Calculated properties

wurtzite zinc monoxide, -0.5% (0001) biaxial strain by DFT (PBEsol) → transverse sound velocity vt of the polycrystalline aggregate 2.604 km/s, θD from the mean sound velocity 385.2 K [observed: unstrained ZnO (wurtzite, P63mc): transverse speed of sound 2945 m/s, Debye temperature 416 K (calorimetric, low-temperature limit)]
LaY3S4 (space group Pm-3m) by PET-OMAD-S (machine-learned potential) → transverse sound velocity vt of the polycrystalline aggregate 2.617 km/s, θD from the mean sound velocity 314.4 K
CuAu-ordered Ga2PAs, -3% (001) biaxial strain by DFT (PBEsol) → transverse sound velocity vt of the polycrystalline aggregate 3.120 km/s, θD from the mean sound velocity 377.3 K
Hf4C3N (space group Pm-3m) by PET-OMAD-S (machine-learned potential) → transverse sound velocity vt of the polycrystalline aggregate 3.610 km/s, θD from the mean sound velocity 518.8 K
In2AlN3 (space group I-4m2) by DFT (PBEsol) → transverse sound velocity vt of the polycrystalline aggregate 3.348 km/s, θD from the mean sound velocity 467.1 K
alpha-Zr2N2S, -1.5% (0001) biaxial strain by DFT (PBEsol) → transverse sound velocity vt of the polycrystalline aggregate 3.880 km/s, θD from the mean sound velocity 535.6 K
GeSi3 (space group P-4m2), +1.2% (110) biaxial strain by DFT (PBEsol) → transverse sound velocity vt of the polycrystalline aggregate 4.351 km/s, θD from the mean sound velocity 519.6 K
Rb4ClF3 (space group Pm-3m) by PBEsol+D3 → transverse sound velocity vt of the polycrystalline aggregate 1.952 km/s, θD from the mean sound velocity 218.8 K
CaMgS2 (space group P4/mmm) by PET-OMAD-S (machine-learned potential) → transverse sound velocity vt of the polycrystalline aggregate 4.078 km/s, θD from the mean sound velocity 494.7 K
YLuPt2Sb2 (space group P-4m2) by DFT (PBEsol) → transverse sound velocity vt of the polycrystalline aggregate 2.223 km/s, θD from the mean sound velocity 260.6 K
wurtzite zinc monosulfide (space group P6_3mc), +2% (0001) biaxial strain by DFT (PBEsol) → transverse sound velocity vt of the polycrystalline aggregate 2.856 km/s, θD from the mean sound velocity 351.4 K [observed: unstrained ZnS (F-43m): Debye temperature 339 K (calorimetric, low-temperature heat capacity); unstrained ZnS (sphalerite, F-43m): transverse speed of sound 2.56 km/s (mean value for mineral)]
Mg4Ag3AuSb4 (space group P-43m) by PET-OMAD-S (machine-learned potential) → transverse sound velocity vt of the polycrystalline aggregate 1.555 km/s, θD from the mean sound velocity 185.1 K
Ga3P2As (space group I-4m2) by DFT (PBEsol) → transverse sound velocity vt of the polycrystalline aggregate 3.292 km/s, θD from the mean sound velocity 394.4 K
Pb4Se3S (space group Pm-3m) by DFT (PBEsol) → transverse sound velocity vt of the polycrystalline aggregate 1.914 km/s, θD from the mean sound velocity 209.2 K
MgZn3O4 (space group Cm) by DFT (PBEsol) → transverse sound velocity vt of the polycrystalline aggregate 2.884 km/s, θD from the mean sound velocity 424.2 K
MoPt2 (space group Immm) by DFT (PBEsol) → transverse sound velocity vt of the polycrystalline aggregate 2.938 km/s, θD from the mean sound velocity 396.6 K
VW3 (space group Fm-3m) by PET-OMAD-S (machine-learned potential) → transverse sound velocity vt of the polycrystalline aggregate 2.447 km/s, θD from the mean sound velocity 331.1 K
InAlPAs (space group P3m1), +0.75% (0001) biaxial strain by DFT (PBEsol) → transverse sound velocity vt of the polycrystalline aggregate 2.842 km/s, θD from the mean sound velocity 325.3 K
Cd4Te3S (space group Cm) by PET-OMAD-S (machine-learned potential) → transverse sound velocity vt of the polycrystalline aggregate 1.543 km/s, θD from the mean sound velocity 163.5 K
K4Mg4SbP3 (space group I4mm) by PET-OMAD-S (machine-learned potential) → transverse sound velocity vt of the polycrystalline aggregate 2.683 km/s, θD from the mean sound velocity 297.6 K
B3SbAs2 (space group Imm2) by PET-OMAD-S (machine-learned potential) → transverse sound velocity vt of the polycrystalline aggregate 3.997 km/s, θD from the mean sound velocity 533.7 K
Hf2MgB6 (space group R-3m) by PET-OMAD-S (machine-learned potential) → transverse sound velocity vt of the polycrystalline aggregate 4.693 km/s, θD from the mean sound velocity 720.5 K
alpha-GeTe (space group R3m), +3% biaxial strain in the (11-20) plane by DFT (PBEsol) → transverse sound velocity vt of the polycrystalline aggregate 2.027 km/s, θD from the mean sound velocity 220.9 K [observed: unstrained GeTe (R3m): transverse speed of sound 1.74 km/s (polycrystal, 300 K, resonant ultrasound); unstrained GeTe (trigonal, distorted NaCl, R3m): Debye temperature 205 K (calorimetric, three-dimensional Debye fit, 50 K to room temperature)]
CdHg3Te4 (space group P-43m) by DFT (PBEsol) → transverse sound velocity vt of the polycrystalline aggregate 1.371 km/s, θD from the mean sound velocity 140.9 K